Computed values

Y2MgAu3Zn4 [P-4m2]
functional: r2SCAN
volume: 19.3 Å³/atom

Na2Mn2RhO6 [C2/m]
functional: r2SCAN+U
volume: 11.4 Å³/atom

Ni5Ga2Al [I4/mmm]
functional: r2SCAN
volume: 11.4 Å³/atom

CsHg3F9 [P6/mmm]
functional: r2SCAN
volume: 19.3 Å³/atom

YPd5In2 [I4/mmm]
functional: r2SCAN
volume: 17.4 Å³/atom

CsCuCl3 [C2/c]
functional: r2SCAN+U+rVV10
volume: 26.3 Å³/atom
measured: CsCuCl3 (P6122): volume 26.94 Å³/atom (diffraction)

Cs2K3OsO6 [C2/m]
functional: r2SCAN
volume: 19.4 Å³/atom

Ti3Ru4Zn [P4/mmm]
functional: r2SCAN
volume: 14.1 Å³/atom

EuLuF5 [C2/c]
functional: r2SCAN
volume: 13.2 Å³/atom

CoAl2S4 [Fd-3m]
functional: r2SCAN
volume: 17.7 Å³/atom

K2AsH [Cmcm]
functional: r2SCAN+rVV10
volume: 30.7 Å³/atom

Zr4Ta3 [I4/mmm]
functional: r2SCAN
volume: 20.9 Å³/atom

Na3PaNp2S6 [C2/m]
functional: r2SCAN
volume: 23.7 Å³/atom

Ta2AlB6 [P6/mmm]
functional: r2SCAN
volume: 8.9 Å³/atom

C7H8Cl2Pt [C2/c]
functional: r2SCAN+rVV10
volume: 10.7 Å³/atom

Hf2ZrCu9 [R-3m]
functional: r2SCAN
volume: 14.0 Å³/atom